formula; symmetry; system; theory; remark; result; measured
gallium vanadate; #26; -; MACE-MPA-0 (machine-learned potential); -; mean atomic volume 11.4 Å^3/atom; -
Pb2Hg2S3Se; #156; at 1.5 GPa; DFT (PBE); -; electron effective mass 0.14 mₑ; -
CdS; P63mc; -; DFT (PBEsol); -; mean atomic volume 24.9 Å^3/atom; CdS (F-43m): volume = 24.81 Å³/atom (diffraction)
Zn2SSe; #160; ε_[1-100] = +2.25%, uniaxial; DFT (PBE); -; ⟨ε⊥⟩ -0.621 %; -
Hf2TaC3; #139; -; r2SCAN meta-GGA; doubtful: it includes the strain energy of another functional's geometry; enthalpy of formation -1.05 eV/atom; -
trigonal tellurium; -; -; DFT (PBE); -; "elastic stiffness c33 65.03 GPa; elastic stiffness c44 31.92 GPa; νH 0.212; polycrystalline longitudinal sound velocity 2.682 km s⁻¹; transverse wave speed cT in a polycrystalline solid 1.621 km s⁻¹; Debye temperature derived from elastic moduli 163.6 K"; C33 = 71.7 GPa (single crystal), C44 = 31.8 GPa (single crystal), Poisson's ratio = 0.33 (hexagonal), longitudinal speed of sound = 2610 m/s, or 2.61 km/s, transverse speed of sound = 1.41 km/s (polycrystal, 98% dense, ultrasonic pulse-echo), Debye temperature = 153 K (low-temperature value)
In2GaAl2As5; #44; keeping the In2GaAl2Sb5 lattice; DFT (PBEsol); -; "average distance from each atom to its closest neighbor 2.680 Å; average distance from the As site to its 4 nearest neighbors 2.727 Å"; -
Y3Si6N11; #100; -2.25% (110) biaxial strain; DFT (PBEsol); -; electron effective mass 1.97 mₑ; -
MnCoIn; #216; -; DFT (PBEsol); -; enthalpy of formation 0.79 eV/atom; -
BaSrZrTiO6; #47; at 8 GPa; DFT (PBE); -; "a-axis length 4.056 Å; lattice constant b 5.689 Å; c-axis lattice parameter 5.697 Å; calculated density 5.811 g/cm³; average distance from each atom to its closest neighbor 2.151 Å; minimum first-shell coordination distance d_min of Ti 1.950 Å"; -
manganese metagermanate; #161; -1.2% (0001) biaxial strain; DFT (PBE); -; magnetization M 0.00 Bohr magnetons per atom; -
MnP-type nickel monosilicide; #62; -0.5% (100) biaxial strain; DFT-LDA; -; mean atomic volume 11.5 Å^3/atom; unstrained NiSi (Pnma): volume = 12.15 Å³/atom (diffraction)
AgCu3O2; #166; -; PBE0; -; calculated direct gap Eg,dir 2.721 eV; -
ferroelectric orthorhombic hafnia; -; +3% (001) biaxial strain; PET-OMat-S (machine-learned potential); -; mean atomic volume 11.8 Å^3/atom; unstrained HfO2 (P21/c): volume = 11.53 Å³/atom (diffraction)
In2GaAlSe6; #146; ε_[11-20] = -1.5%, uniaxial; DFT (PBE); -; mean atomic volume 24.0 Å^3/atom; -
ReMo3S5Te3; #156; -; rev-vdW-DF2; -; "calculated density 7.025 g/cm³; average distance from each atom to its closest neighbor 2.525 Å; a-axis length 3.268 Å; c-axis lattice parameter 26.00 Å; average distance from the Re site to its 6 nearest neighbors 2.721 Å"; -
zirconium silicate; #65; -; GW (G₀W₀@PBE); -; calculated direct gap Eg,dir 3.208 eV; -
ReGe2; #12; -; DFT (PBEsol); -; B0 174 GPa; -
GaAlBN3; #8; at 4 GPa; rev-vdW-DF2; -; mean atomic volume 9.2 Å^3/atom; -
MgZnO2; #166; -1% (0001) biaxial strain; DFT (PBE); -; "softest optical mode frequency at q = 0 (negative if unstable) 156.2 cm⁻¹; ε∞ (isotropic average) 4.029; n∞ (orientational average) 2.007; ne − no -0.007"; -
β-tridymite silica; -; +1.6% biaxial strain parallel to (10-10), zero out-of-plane strain; HSE06@PBE; -; calculated electronic band gap 7.08 eV; unstrained SiO2 (phase not stated): band gap = 9.0 eV (300 K)
KCuO; #139; -; DFT (PBEsol); -; "elastic stiffness c33 63.71 GPa; elastic stiffness c44 8.44 GPa; νH 0.314; polycrystalline longitudinal sound velocity 3.992 km s⁻¹; transverse wave speed cT in a polycrystalline solid 2.080 km s⁻¹; Debye temperature derived from elastic moduli 258.1 K"; -
Na5YSe2S2; #4; -; PET-OMat-S (machine-learned potential); -; B0 22 GPa; -
SnSi4Ge5; R3m; -; GFN1-xTB (tight binding); without LO-TO splitting; highest optical phonon frequency at Γ 348 cm⁻¹; -